First-principles data

compound; space group; case; method; remark; result; expt.
MoPd; Pmma; -; MACE-MPA-0 (machine-learned potential); -; enthalpy of formation 0.0 eV per atom; -
SnS2; No. 166; +4.5% axial strain in the [1-100] direction; HSE06+D3(BJ); -; "calculated Eg^dir 2.431 eV; strain energy 16.73 meV/atom; uniaxial stress σ (positive in tension) 5.350 GPa"; unstrained SnS2 (CdI2 type (C6), P-3m1): smallest direct gap 2.88 eV (direct transition, optical absorption)
SrZn2GeSi; I4mm; -; HISS; -; calculated electronic band gap 0.0 eV; -
LaSc3S4; Pm-3m; -0.75% biaxial strain in the (001) plane; DFT-HSE06; without LO-TO splitting; highest phonon wavenumber at q = 0 (without LO–TO splitting) 399 1/cm; -
cubic ReO3; No. 221; 3 GPa; SOGGA; -; "electronic DOS in a window of about ±0.2 eV centered on the Fermi energy 0.212 states/eV per atom; mean Fermi velocity ⟨vF⟩ 8.952 10⁵ m/s; ħω_p (directional average) 5.835 eV; directionally averaged resistivity–mean free path product 12.93 10⁻¹⁶ Ω m²"; ReO3 (Pm-3m): plasma energy 5.5 eV (by Drude analysis of optical data, on a bulk sample)
rock-salt YN; Fm-3m; +2.4% shear strain between [001] and [110]; SG4; -; min. optical phonon freq. at Γ (imag. as negative) 185.2 1/cm; -
MgTiCuPt; No. 216; -; DFT-r2SCAN; -; atomic volume 15 A^3/atom; -
Ta4Nb3; I4/mmm; -; DFT-PBEsol; -; enthalpy of formation 0.0 eV per atom; -